optB88-vdW predicts that the (100) surface of tetragonal SrMg2AuGa (I4mm) (4.4 Å slab) has a density of states within about 0.2 eV of the Fermi level of 0.645 states/eV per atom. TASK predicts that the (100) surface of Li2SrSnSe4 (I-42m) (3.5 Å film) has an ionization potential of 6.19 eV. DFT-r2SCAN predicts that Cl incorporated on the Se sublattice (next to 6 Pb) in rhombohedral PbSnSe2 (R-3m) (sublattice concentration 1/16) has a lattice constant a of 4.318 Å, a mean distance from the doped site to its 6 nearest neighbours of 3.160 Å and a change in volume per atom of 0.419 %. DFT-PBEsol gives L12 TiAl3 (Pm-3m) a density of states within about 0.4 eV of the Fermi level of 0.570 states/eV per atom. DFT-r2SCAN predicts that orthorhombic BaZn2Ge2O7 (Cmcm) has a formation energy of -2.09 eV per atom. DFT-r2SCAN gives the neutral Se vacancy (next to 1 In and 3 Ti) in tetragonal CuTi4InSe8 (I-4m2) (periodic cell with 28 atoms) a density of states within about 0.4 eV of the Fermi level of 0.328 states/eV per atom, a spin polarisation near the Fermi level of 82.06 %, a net spin moment of the cell of 7.898 μB and a largest spin moment on one atom of 0.886 μB. MACE-MPA-0 (machine-learned potential) predicts that YCo2Ga2 (I4/mmm) has an elastic constant C44 of 42.63 GPa, a Poisson's ratio (Hill average) of 0.327, a longitudinal speed of sound in a polycrystal of 4.643 km/s, a transverse speed of sound in a polycrystal of 2.354 km/s and an elastic Debye temperature of 309.3 K. DD-RSH-CAM predicts that neutral antisite S on the Pt sublattice in trigonal HfTiPtS6 (P3m1) (periodic cell with 36 atoms) (remark: doubtful) has a calculated widest gap near the Fermi level of 0.570 eV. BLYP gives In incorporated on the Mg sublattice in geikielite (MgTiO3) (sublattice concentration 1/8) (remark: doubtful: it includes the strain energy of another functional's geometry) a substitution energy of 4.93 eV. vdW-DF2 predicts that P substituting for S in Zn4S2SeTe (P-4m2) (1 in 8) has a calculated widest gap near the Fermi level of 0.870 eV and a calculated gap between filled and empty levels of 0.000 eV. PET-OMat-S (machine-learned potential) gives tetragonal Nb2VMoCr8 (P-4m2) an energy of mixing from NbVCr4 and NbMoCr4 in the F-43m structure of 1.695 meV/atom. DFT-HSE06 predicts that orthorhombic In2Al2PAs3 (Amm2) has a calculated widest gap near the Fermi level of 1.659 eV and a calculated gap between filled and empty levels of 1.659 eV. MS-B86bl predicts that Co3PdZr2Si4 (C222) has a formation energy of -0.78 eV per atom. rMS-RPBEl predicts that the (100) surface of tetragonal YbFe4Ge2 (P42/mnm) (3.5 Å slab) (remark: doubtful: it includes the strain energy of another functional's geometry) has a surface energy of 1.53 J/m². DFT-HSE06 gives the neutral Mn vacancy in tetragonal MnPd6In (P4/mmm) (32-atom supercell, elemental reference states) (remark: doubtful: it includes the strain energy of another functional's geometry) a formation energy of 3.31 eV. DFT-HSE06 gives GdSeO3Cl (Pnma) a net magnetic moment of 1.17 μB per atom. Experimentally, undoped SrP2 (P21/c) has a band gap of 1.3 eV (UV-vis spectroscopy). DFT-r2SCAN gives As incorporated on the P sublattice (site 2 of 3) in monoclinic SrP2 (P21/c) (sublattice concentration 1/24) a calculated widest gap near the Fermi level of 1.021 eV and a calculated gap between filled and empty levels of 1.021 eV. DFT-r2SCAN predicts that a film, in (101) orientation, of BaCo2N2 (around 8 Å in thickness, indices relative to the ordered structure's axes, outermost Co exchanged for Cu) (remark: doubtful) has a net magnetic moment of 0.13 μB per atom. DFT-HSE06 gives a film, in (010) orientation, of Cu2SnS3 (around 11 Å in thickness, indices relative to the ordered structure's axes, outermost S exchanged for O) an ionization potential of 5.15 eV. DFT-r2SCAN gives the (101) surface of tetragonal W2Cr (I4/mmm) (11.6 Å slab) a surface energy of 3.99 J/m². DFT (LDA) gives H incorporated on the O sublattice (site 3 of 3) in orthorhombic MgSeO4 (Pnma) (sublattice concentration 1/32) (remark: doubtful) a calculated widest gap near the Fermi level of 1.548 eV. DFT-PBEsol gives monoclinic Be2Zn2TeS3 (Cm) a bulk modulus of 76 GPa. PBEsol+D3(BJ) predicts that the (11-20) surface of rhombohedral KCuCl2 (R-3m) (9.7 Å slab) (remark: doubtful: it includes the strain energy of another functional's geometry) has a surface energy of 0.19 J/m². PBEsol+D3(BJ) gives neutral antisite As on the In sublattice (site 3 of 5) in monoclinic In5AlAs6 (Pm) (24-atom supercell, elemental reference states) (remark: doubtful: it includes the strain energy of another functional's geometry) a formation energy of 1.55 eV.